Calculated properties

compound & symmetry & system & theory & remark & result & measured \\
\hline
CrFeB8 & C2/m & - & revPBE & - & density of electronic states g(E) within roughly 0.2 eV on either side of the Fermi level 0.113 states/eV per atom & - \\
Y2HfSiO7 & Cm & -0.5% uniaxial strain along [001] & LDA & - & energy relative to the unstrained structure 0.103 meV atom⁻¹; σ_uniaxial (tensile > 0) -0.478 GPa & - \\
ordered AlP0.25As0.75 & Amm2, no. 38 & -1.6% biaxial strain in the (001) plane & MACE-MPA-0 (machine-learned potential) & - & energy relative to the unstrained structure 3.662 meV atom⁻¹; avg. in-plane stress (+ = tension) -1.616 GPa & - \\
Ni3Cu5 & P2/m, no. 10 & - & PBE & doubtful & density of electronic states g(E) within roughly 0.2 eV on either side of the Fermi level 0.855 states/eV per atom & - \\
PdNi & Pmmn, no. 59 & spins ferromagnetic & r2SCAN & - & density of electronic states g(E) within roughly 0.4 eV on either side of the Fermi level 1.155 states/eV per atom; spin polarization near the Fermi level -74.52 %; largest atomic spin magnetic moment 0.947 μ_B & - \\
Co3Ni2Si10 & Immm & -3% biaxial strain in the (100) plane, other dimensions held & PBE & - & mean nearest-neighbour distance 2.251 angstrom; smallest first-neighbour distance of silicon 2.232 angstrom; first-shell Si bond distance (max.) 2.660 angstrom & - \\
ordered Al0.25In0.75Sb0.25As0.75 & R3m, no. 160 & - & PBEsol & - & formation energy per atom -0.19 eV per atom & - \\
CrTaNb2N4 & R-3m, no. 166 & - & MACE-MPA-0 (machine-learned potential) & - & frequency of the lowest Γ-point optical mode (negative values denote imaginary frequencies) -37.67 cm-1 & - \\
hcp Cu & P63/mmc, no. 194 & -2.4% biaxial strain in the (11-20) plane & ADP (force field) & - & volume 11.5 Å^3/atom & unstrained Cu (Fm-3m): volume 11.81 Å³/atom (diffraction) \\
Pb2ZnTe3 & I4/mmm & at 2 GPa & r2SCAN & - & a-axis lattice constant 4.463 angstrom; cell length c 18.22 angstrom; D_calc 7.893 g/cm3; mean nearest-neighbour distance 2.876 angstrom; smallest first-neighbour distance of tellurium 2.711 angstrom; first-shell Te bond distance (max.) 3.155 angstrom & - \\
ordered Hg0.25Zn0.75S0.875Se0.125 & P3m1, no. 156 & -2% biaxial strain in the (11-20) plane & SevenNet-0 (machine-learned potential) & - & volume 21.8 Å^3/atom & - \\
InCuGa2O4 & P-6m2, no. 187 & +1.6% biaxial strain in the (10-10) plane & PBEsol & - & cell length c 12.45 angstrom; D_calc 6.561 g/cm3; mean nearest-neighbour distance 1.983 angstrom; smallest first-neighbour distance of oxygen 1.864 angstrom; first-shell O bond distance (max.) 2.302 angstrom; out-of-plane strain normal to (10-10) -1.000 % & - \\